At the rigid-ion Morse (force field) level, BaSrZr$_{2}$O$_{6}$ in No. 25 (under uniaxial strain of +1.2% in the [001] direction) (remark: doubtful) shows a volume per atom of 14.7 Å³/atom.

According to LDA, InAuCu in No. 74 has a volume per atom of 16.5 Å³/atom.

According to r2SCAN, zinc pyroarsenate in No. 12 has a volume per atom of 11.9 Å³/atom. When Zn2As2O7 (C2/c) is measured, the volume is 12.13 Å³/atom (240 K, diffraction).

At the PBEsol level, MgCo$_{6}$Ge$_{6}$ in No. 191 (biaxial ε$_{∥}$ = -1.5%, (0001) plane) shows a volume per atom of 12.4 Å³/atom. When unstrained MgCo6Ge6 (P6/mmm) is measured, the volume is 13.27 Å³/atom (diffraction).

According to MACE-MPA-0 (machine-learned potential), PtSi$_{4}$ in No. 125 has a volume per atom of 15.3 Å³/atom.

At the PET-MAD-S 1.6 (machine-learned potential) level, TaWMoP$_{3}$ in No. 156 (under uniaxial strain of +1.5% in the [0001] direction) shows a volume per atom of 14.9 Å³/atom.

At the PBE level, Ti$_{2}$CoCu in No. 123 (biaxial ε$_{∥}$ = +2%, (100) plane) shows a volume per atom of 14.1 Å³/atom.

At the PET-OMat-S (machine-learned potential) level, WSO$_{6}$ in No. 191 shows a volume per atom of 13.2 Å³/atom.